r2SCAN meta-GGA gives GaH6P3O6 in R-3, no. 148 an energy of formation of -1.25 eV per atom.

r2SCAN+rVV10 predicts that Ca5P8 in P-1 has a calculated band gap of 1.04 eV.

In experiments on Ga2Li3 (R-3m), the volume is 15.30 Å³/atom (diffraction). r2SCAN meta-GGA gives Ga2Li3 in R-3m, no. 166 a volume of 14.9 Å³ per atom.

r2SCAN meta-GGA gives LiTi2Al5 in P4/mmm an energy above competing phases of 29 meV/atom.

r2SCAN meta-GGA gives YKO2 in R-3m, no. 166 (temperature: 300, grain: 20) a lattice thermal conductivity in its best direction at 300 K by the Boltzmann equation in r2SCAN of 10.96 W/(m K), a mean lattice thermal conductivity with one isotope of each element at 300 K by the Boltzmann equation in r2SCAN of 8.91 W/(m K), a share of the heat-carrying phonons' scattering that is by four-phonon collisions at 300 K by the Boltzmann equation in r2SCAN of 9 % and a free path beyond which half of the heat is carried at 300 K by the Boltzmann equation in r2SCAN of 18.8 nm.

r2SCAN meta-GGA gives Zn2RhNi in Fm-3m, no. 225 a net moment of 0.00 μB per atom.

a calculation of effective masses (r2SCAN on HSE06's structure, without spin-orbit coupling) gives ScCd2SbO6 in R3, no. 146 a hole mass in the lightest direction of 2.38 mₑ, a hole mass in the heaviest direction of 3.23 mₑ, a holes' distance to the next band at their edge of 0.00 eV, an electrons' least distance to the next band, among the states near their edge of 2.52 eV and a holes' least distance to the next band, among the states near their edge of 0.00 eV.

Measurements on RhY (Pm-3m) find a volume of 19.77 Å³/atom (diffraction). r2SCAN meta-GGA gives RhY in Pnma, no. 62 a volume of 20.9 Å³ per atom.